- Ta in No. 229: vdW-DF-cx c33 284 GPa, c44 75.0 GPa, c66 75.0 GPa; vs expt.: C44 = 82.5 GPa (single crystal)
- Tl4PbTe3 in I4/mcm: PBEsol lattice parameter a 8.752 Å, unit-cell parameter c 13.040 Å; vs expt.: a = 8.841, c = 13.056 Å (tetragonal, X-ray diffraction)
- sanmartinite (ZnWO4): revPBE+D3 static dielectric constant 19.1; vs expt.: static permittivity = 15 (microwave permittivity)
- 1T-TiTe2: r2SCAN net magnetization 0.00 Bohr magnetons per atom
- Ni2VGa in No. 225: AM05 Ni spin magnetic moment m_s 0.00 μ_B, V spin magnetic moment m_s 0.00 μ_B
- orthorhombic perovskite ScAlO3: r²SCAN+rVV10 c33 416 GPa, c44 130 GPa, c66 171 GPa
- η-carbide-type Ti4Ni2O: r²SCAN0 average volume per atom 12.7 Å³ per atom; vs expt.: volume = 12.98 Å³/atom (diffraction)
- Ga2SnGeS6 in No. 43: optB86b-vdW average volume per atom 23.7 Å³ per atom; vs expt.: volume = 23.79 Å³/atom (298 K, diffraction)
- monoclinic KLuW2O8: r²SCAN+D3 (remark: the highest of several in any direction) zone-centre longitudinal optic mode frequency 949 cm⁻¹
- roquesite (CuInS2): PBEsol (remark: without LO-TO splitting) highest Γ-point phonon frequency 320 cm⁻¹; vs expt.: highest zone-centre phonon = 328 cm⁻¹ (infrared spectroscopy)
- BaFe2Se3 in No. 62: r²SCAN+D4 average volume per atom 25.0 Å³ per atom; vs expt.: volume = 24.50 Å³/atom (5 K, diffraction)
- CdI2-type CoBr2: r²SCAN0 polycrystalline shear modulus G 9.75 GPa, effective isotropic Young modulus Y 24.4 GPa, Poisson's ratio (polycrystalline average) 0.252, c11 69.0 GPa, c12 22.4 GPa, c13 3.4 GPa